Simulation summary

1. Ca2YTaF12 [C222]: GGA-PBEsol atomic volume 13.0 Å³/atom
2. trigonal Ga3AlN4 [P3m1], +1.6% [0001] uniaxial strain: GFN1-xTB (tight binding) atomic volume 12.9 Å³/atom
3. Cs2AuPCl6 [P4/mmm]: r²SCAN+D3(BJ) atomic volume 27.1 Å³/atom
4. cinnabar-type CdTe [P3121], +1.5% biaxial strain in the (10-10) plane: GGA-PBE atomic volume 32.4 Å³/atom [observed: unstrained CdTe (F-43m): volume 34.01 Å³/atom (diffraction)]
5. trigonal Cd2SSe [P3m1], +1% [11-20] uniaxial strain: Stillinger-Weber (force field) atomic volume 26.4 Å³/atom
6. hexagonal RbVCl3 [P6_3/mmc], +2.25% (0001) biaxial strain: LDA atomic volume 23.1 Å³/atom [observed: unstrained RbVCl3 (P63/mmc): volume 25.77 Å³/atom (diffraction)]
7. cubic In4Bi3Sb [P-43m]: LDA atomic volume 35.9 Å³/atom
8. Sr2SnTiO6 [Pmm2]: revPBE atomic volume 13.6 Å³/atom
9. rhombohedral MgRuSb2 [R3m]: PET-OMat-S (machine-learned potential) (remark: doubtful: it relaxed to a cell whose proportions differ from the given one's by over 8%) atomic volume 24.5 Å³/atom
10. orthorhombic Ag5CuGaSn [Pmm2], -0.75% [100] uniaxial strain: revPBE+D3(BJ) atomic volume 16.5 Å³/atom
11. Nb5N6 [P63/mcm]: LDA atomic volume 10.7 Å³/atom [observed: volume 11.02 Å³/atom (diffraction)]
12. RbBr [Pm-3m], -2% biaxial strain in the (001) plane: PET-OMat-S+D3(BJ) (machine-learned potential) atomic volume 33.6 Å³/atom [observed: unstrained RbBr (Fm-3m): volume 40.65 Å³/atom (diffraction)]
13. rhombohedral MgHfP2 [R-3m]: GGA-PBE atomic volume 19.0 Å³/atom
14. zinc-blende MgO: SevenNet-0 (machine-learned potential) atomic volume 12.3 Å³/atom [observed: MgO (Fm-3m): volume 9.33 Å³/atom (298 K, diffraction)]
15. rutile (TiO2): SevenNet-0+D3(BJ) (machine-learned potential) atomic volume 10.5 Å³/atom [observed: volume 10.38 Å³/atom (diffraction)]
16. tetragonal La2CuS4 [I4/mmm]: GGA-PBE atomic volume 22.2 Å³/atom [observed: La2CuS4 (P21/c): volume 21.90 Å³/atom (diffraction)]
17. ZrTaCSi [R3m], at 9 GPa: GGA-PBE atomic volume 14.4 Å³/atom
18. trigonal Ti2NbCu3 [P3m1], under 15 GPa pressure: r²SCAN atomic volume 13.4 Å³/atom
19. orthorhombic PbGeC14 [Imm2]: GGA-PBE atomic volume 8.2 Å³/atom
20. CsAuSe [Cmcm], +2.25% biaxial strain in the (001) plane: GGA-PBEsol atomic volume 36.4 Å³/atom [observed: unstrained CsAuSe (Cmcm): volume 35.34 Å³/atom (diffraction)]
21. PdNi3GeSi3 [Pm], -2.25% biaxial strain in the (100) plane: GGA-PBE atomic volume 13.1 Å³/atom
22. SnTi3S8 [P-4]: GGA-PBEsol atomic volume 24.7 Å³/atom
23. BiSc6InN8 [C2/m]: GGA-PBEsol atomic volume 12.0 Å³/atom
24. monoclinic ZrF4 [P2/c]: r²SCAN+D3(BJ) atomic volume 12.0 Å³/atom [observed: ZrF4 (P42/m): volume 12.04 Å³/atom (293 K, diffraction)]
25. CrFeO3 [R32]: GGA-PBE atomic volume 9.9 Å³/atom
26. trigonal Ta3Nb2VN6 [P3]: MACE-MPA-0 (machine-learned potential) atomic volume 11.0 Å³/atom
27. Zn2SSe [Ima2]: Stillinger-Weber (force field) atomic volume 21.5 Å³/atom
28. cubic FeCoMn2 [Fm-3m]: r²SCAN (remark: doubtful) atomic volume 11.8 Å³/atom
29. tetragonal GdPt3Si [P4/nmm]: PBE+U atomic volume 18.9 Å³/atom
30. delta′-NbN, under 10 GPa pressure: r²SCAN atomic volume 10.6 Å³/atom [observed: NbN (P63/mmc) at ambient pressure: volume 10.55 Å³/atom (diffraction)]
31. hexagonal Sc5Ru3 [P6_3/mcm]: GGA-PBE atomic volume 19.1 Å³/atom
32. monoclinic TaNb3P4 [C2/m]: r²SCAN atomic volume 16.3 Å³/atom